Calculated properties

ScSnTe in P4/nmm
functional: DFT-r2SCAN
theoretical Eg: 0.00 eV

Hf2ZrRh6Ga3 in Immm
functional: DFT-PBEsol
polycrystalline longitudinal sound velocity: 5.179 km/s
isotropic aggregate VS: 2.614 km/s
Debye temperature from elastic constants: 352.7 K

LaZnAl in Imm2, -1% (001) biaxial strain
functional: TM
mean density of states in a window of roughly ±0.2 eV centred on EF: 0.574 states/eV per atom

LaCo2B2 in Fddd, in the YCo2B2 lattice
functional: WC
theoretical Eg: 0.00 eV
expt.: unstrained LaCo2B2 (I4/mmm): band gap = 0 eV (metallic, no gap)

Ta2TiCo9 in P-3m1, -1.5% (0001) biaxial strain
functional: DFT-HSE06
theoretical Eg: 0.00 eV

Pt5Au in P4/mmm, +1.2% (001) biaxial strain
functional: SevenNet-0 (machine-learned potential)
strain energy: 1.422 meV atom⁻¹
direction-averaged in-plane stress σip (positive for tension): 1.116 GPa

ordered Cs0.5Na0.5H in R3m
functional: DFT-PBEsol
theoretical Eg: 2.40 eV

Cd4Hg2S3TeSe2 in Cm, -1.2% (001) biaxial strain
functional: Stillinger-Weber (force field)
remark: without LO-TO splitting
highest Γ-point phonon frequency: 355 cm⁻¹

ZrRh2 in P63/mmc
functional: DFT-r2SCAN
theoretical density: 10.25 g cm⁻³
average nearest-neighbor distance ⟨dNN⟩: 2.647 Å
unit-cell parameter a: 4.486 Å
c-axis lattice parameter: 5.523 Å
Zr-site bond length averaged over the 11 nearest neighbours: 2.809 Å

AlBiSe2 in C2/c
functional: DFT-HSE06
theoretical Eg: 0.00 eV

germanium ditelluride (GeTe2) in Fdd2
functional: DFT-r2SCAN
theoretical Eg: 0.87 eV
expt.: GeTe2 (phase not stated): optical gap = 0.81 eV (film, annealed at 160 °C, partly crystallised, Tauc plot)

ordered ZrPtGe0.5Sn0.5 in R3m
functional: DFT-r2SCAN
theoretical Eg: 1.18 eV

ordered Zr0.5Hf0.5S1.5Te0.5 in P3m1
functional: r2SCAN+rVV10
lowest q = 0 optical phonon frequency ν_opt (minus sign if imaginary): 18.27 cm⁻¹

Ga2B2P3Sb in R3m
functional: WC
theoretical Eg: 0.52 eV

HfPdCuSi2 in I-4m2
functional: DFT-r2SCAN
300 K lattice-scattering resistivity in the basal plane: 16.81 μΩ·cm
ρc (phonon-limited, 300 K): 15.59 μΩ·cm
total EPC strength λ: 0.275
electron MFP at 300 K: 10.49 nm

Cs2GeCl5I in I4mm
functional: DFT-r2SCAN
unit-cell parameter a: 7.706 Å
c-axis lattice parameter: 10.10 Å
theoretical density: 3.558 g cm⁻³
average nearest-neighbor distance ⟨dNN⟩: 2.679 Å

Sr2GaO4 in I4/mmm, on the lattice of Sr2AlO4
functional: DFT-HSE06
lowest q = 0 optical phonon frequency ν_opt (minus sign if imaginary): 82.83 cm⁻¹

HfNb3Si2C6 in P3m1
functional: optB88-vdW
theoretical Eg: 0.00 eV

AgCdI3 in C2/m
functional: r2SCAN+D3(BJ)
V/N: 34.9 Å³ per atom

Cd3Al2Te6 in R3, in the Zn3Al2Te6 lattice
functional: DFT (LDA)
theoretical Eg: 1.24 eV

LuTeH in P-6m2
functional: DFT-PBEsol
ΔEf: -1.11 eV atom⁻¹

In2AgSn2 in P-3m1
functional: PET-OMAD-S (machine-learned potential)
G_VRH: 8.92 GPa
Hill Young's modulus EH: 25.12 GPa
elastic stiffness coefficient c11: 59.77 GPa
elastic stiffness coefficient c12: 44.32 GPa
elastic stiffness coefficient c13: 37.69 GPa
elastic stiffness coefficient c33: 56.08 GPa

lithium metathiogermanate (Li2GeS3) in Cc
functional: DFT-HSE06
V/N: 20.3 Å³ per atom

TaV2Mo3 in Cmmm
functional: DFT-r2SCAN
total EPC strength λ: 0.329
electron MFP at 300 K: 11.20 nm